Compound  Symmetry  Case  Functional  Remark  Cell volume per atom [Å³/atom]  expt.
HfZr2NbN4  R3m  -1.5% uniaxial strain along [0001]  r2SCAN meta-GGA  -  11.6  -
SnZnS2  Pm  -1.5% biaxial strain in the (010) plane  DFT-LDA  -  22.6  -
Ti3VSi4  Pmmm  -  MACE-MPA-0 (machine-learned potential)  -  14.0  -
Hf2GeSiTe2  P-4m2, no. 115  -  GGA-PBEsol  -  21.0  -
TaCoSi  Pnma  -  GGA-PBE  -  13.3  -
KCoO4  I41/a, no. 88  -  GGA-PBE  -  16.9  -
RbSrLaWO6  F-43m, no. 216  -  DFT-LDA  -  15.1  -
CoAl  P213, no. 198  -  EAM (force field)  -  14.0  -
CsLaMoO5  P4/nmm, no. 129  under 3 GPa  vdW-DF-C09  -  16.8  -
HgZnSe2  R3m  -  GGA-PBEsol  -  25.6  -
SrAg2Zn2  I4/mmm, no. 139  -  revPBE  doubtful: it relaxed to a cell whose proportions differ from the given one's by over 8%  23.2  -
zinc-blende ZnS  -  +1.5% isotropic strain within the (001) plane  Stillinger-Weber (force field)  -  20.0  unstrained ZnS (F-43m): volume = 19.84 Å³/atom (diffraction)
Sn2TiTaO6  Pmm2  +2% biaxial strain in the (001) plane  optB88-vdW  -  13.5  -
CdZn4S5  P3m1, no. 156  -2% isotropic strain within the (0001) plane  Stillinger-Weber (force field)  -  20.3  -
ZrPtS4  C2/m, no. 12  uniaxially strained by +0.8% along [001]  rVV10  -  21.5  -
L10 PtFe  P4/mmm  -3% biaxial strain in the (110) plane  MEAM (force field)  not the ground state  13.0  unstrained PtFe (P4/mmm): volume = 13.70 Å³/atom (diffraction)
wurtzite HgS  -  uniaxially strained by -3.6% along [11-20]  GGA-PBE  -  26.7  unstrained HgS (F-43m): volume = 25.05 Å³/atom (diffraction)
willemite-II Si3N4  I-43d  -  PET-OMAD-S (machine-learned potential)  -  9.6  Si3N4 (P63/m): volume = 10.39 Å³/atom (150 K, diffraction)
Cr3TaNb2C6  P-6, no. 174  -  PET-OMat-S (machine-learned potential)  -  10.9  -
Co3NiB2  Fmm2  +1.5% uniaxial strain along [010]  GGA-PBE  -  8.7  -
PdPtBiI  P3m1, no. 156  -  GGA-PBE  -  24.0  -
InGaSTe  Pm, no. 6  -  GGA-PBE  -  31.0  -
WHfS3Se  P3m1, no. 156  -  rev-vdW-DF2  -  20.7  -
monoclinic K2SnBr6  -  -  PET-MAD-S 1.6 (machine-learned potential)  -  33.4  -
Pb2GeSe3  P-3m1, no. 164  -  GGA-PBEsol  -  26.0  -
rock-salt ZrN  Fm-3m  -  GGA-PBE  -  12.1  volume = 11.99 Å³/atom (diffraction)
YSc4InN6  Cm, no. 8  uniaxially strained by -4.5% along [010]  GGA-PBEsol  -  11.7  -
LaY3Pt4Bi4  Cm, no. 8  +2.4% isotropic strain within the (001) plane  PET-OMAD-S (machine-learned potential)  -  25.9  -
TiWRu2  P4/mmm, no. 123  -4.5% isotropic strain within the (001) plane  MACE-MPA-0 (machine-learned potential)  -  13.9  -
3C-SiC  F-43m, no. 216  -  vdW-DF-C09  -  10.6  volume = 10.35 Å³/atom (diffraction)
ZnTiCSe  R3m  -  SevenNet-l3i5 (machine-learned potential)  -  19.1  -
GaAl3N4  R-3m  -1.5% biaxial strain in the (11-20) plane  MACE-MPA-0 (machine-learned potential)  -  8.5  -